First-principles data

Q: What does evGW0@r2SCAN give for tetragonal Tl2PtBr4Cl2 (space group I4/mmm)?
A: The calculated bandgap is 3.23 eV.

Q: What does HSE12+SOC give for double perovskite MgLa2GeO6 (+2% axial strain in the [11-20] direction)?
A: The calculated bandgap is 6.30 eV.

Task: estimate the HSE06 hybrid DFT result for orthorhombic Ag10SiGe (space group Imm2).
Answer: calculated bandgap 0.00 eV

Q: What does r2SCAN meta-GGA give for tetragonal ZrTiPd2Cu2Al2 (space group P-4m2)?
A: The calculated bandgap is 0.00 eV.

Q: What does r2SCAN+D4+SOC give for Rb2CaThO4 (space group P2/m) (+3.6% biaxial strain in the (010) plane)?
A: The calculated bandgap is 3.34 eV.

Task: estimate the mBJ result for Na4SeS (space group P4/mmm).
Answer: calculated bandgap 4.57 eV

Q: What does DFT-LDA give for orthorhombic MgCu2SiS4 (space group Pmn21) (biaxially strained by +1.5% in the (001) plane, cell otherwise fixed)?
A: The calculated bandgap is 1.52 eV.
Measurements on unstrained MgCu2SiS4 (Pmn21) find a band gap of 3.2 eV (powder, UV/Vis/NIR diffuse reflectance).

Q: What does DFT-LDA give for In2Ga4AlP7 (space group Imm2) (+2% uniaxial strain along [100], other dimensions held)?
A: The calculated bandgap is 0.93 eV.

Task: estimate the N12 result for Sr6S5 (space group C2/m).
Answer: calculated bandgap 0.28 eV

Task: estimate the r2SCAN+D3(BJ) result for TaNb6VSe4 (space group I4mm).
Answer: calculated bandgap 0.00 eV

Q: What does HISS give for orthorhombic InGa2AlAs4 (space group Amm2)?
A: The calculated bandgap is 1.65 eV.

Task: estimate the TASK result for tetragonal ScGaAl2N4 (space group P-42m) (-3% axial strain in the [001] direction).
Answer: calculated bandgap 4.30 eV

Task: estimate the WC result for cubic CdHfF6 (space group Fm-3m) (lattice parameters set to ZnHfF6 values).
Answer: calculated bandgap 6.04 eV

Task: estimate the DFT-LDA result for rhombohedral Ni3Si2 (space group R-3m).
Answer: calculated bandgap 0.00 eV

Q: What does DFT-LDA give for monoclinic Sc3In3Ga2N8 (space group P2/m) (ε_biax = +1.2% in the (010) plane)?
A: The calculated bandgap is 1.08 eV.

Task: estimate the MS2 result for tetragonal tantalum dioxide (space group P42/mnm) (lattice parameters set to VO2 values).
Answer: calculated bandgap 0.00 eV
In experiments on TaO2 (P42/mnm), the band gap is 0.3 eV (film, spectroscopic ellipsometry).

Q: What does r2SCAN meta-GGA give for hexagonal V2GeN (space group P63/mmc) (lattice parameters set to Ti2GeN values)?
A: The calculated bandgap is 0.00 eV.
In experiments on unstrained V2GeN (P63/mmc), the band gap is 0 eV (metallic, no gap).

Task: estimate the DFT-LDA result for rhombohedral SrCd3C4N8 (space group R-3m).
Answer: calculated bandgap 2.03 eV

Task: estimate the r2SCAN+SOC result for monoclinic CaLaN4 (space group C2).
Answer: calculated bandgap 0.00 eV

Task: estimate the HSE06 hybrid DFT result for tetragonal Ti2NbMoN2 (space group P4mm).
Answer: calculated bandgap 0.00 eV

Q: What does MS-PBEl give for CaCuO2 (space group P4/mmm) (-2% uniaxial strain along [100])?
A: The calculated bandgap is 0.00 eV.
Experimentally, unstrained CaCuO2 (P4/mmm) has a band gap of 1.5 eV.

Q: What does evGW@r2SCAN give for monoclinic Sc2AlN3 (space group C2/m) (lattice parameters set to Sc2GaN3 values)?
A: The calculated bandgap is 1.74 eV.

Task: estimate the evGW0@r2SCAN result for CsYIn2I4Br2 (space group P1).
Answer: calculated bandgap 4.04 eV

Task: estimate the SCAN+rVV10 result for rhombohedral CaZnAsCl (space group R-3m).
Answer: calculated bandgap 1.19 eV

Task: estimate the DSH result for orthorhombic GaAl2N3 (space group Cmc21).
Answer: calculated bandgap 5.40 eV
In the lab, GaAl2N3 (alloy, P63mc) shows a band gap of 4.87 eV (film, optical transmittance and reflectance).

Task: estimate the WC result for tetragonal Nb2Pt (space group I4/mcm).
Answer: calculated bandgap 0.00 eV
In the lab, Nb2Pt (P42/mnm) shows a band gap of 0 eV (a metal, no gap).

Q: What does DFT (PBEsol) give for TaNb2SiC4 (space group P3m1) (at 4.5 GPa)?
A: The calculated bandgap is 0.00 eV.

Task: estimate the HISS result for Sr2Cu (space group Pnnm).
Answer: calculated bandgap 0.00 eV

Task: estimate the HSE06 hybrid DFT result for tetragonal Bi2AsN (space group P4/mmm) (lattice parameters set to Y2AsN values).
Answer: calculated bandgap 0.00 eV

Task: estimate the HSE06 hybrid DFT result for 10H-silicon carbide (space group P3m1) (-0.5% axial strain in the [0001] direction).
Answer: calculated bandgap 2.93 eV
Experimentally, unstrained SiC (4H, P63mc) has a band gap of 3.26 eV (indirect).

Task: estimate the HSE12s result for Zr3Ir2NiZnAl2 (space group Amm2) (on the lattice of Ti3Ir2NiZnAl2).
Answer: calculated bandgap 0.00 eV

Q: What does rVV10 give for trigonal SnTi2Te6 (space group P-31m)?
A: The calculated bandgap is 0.00 eV.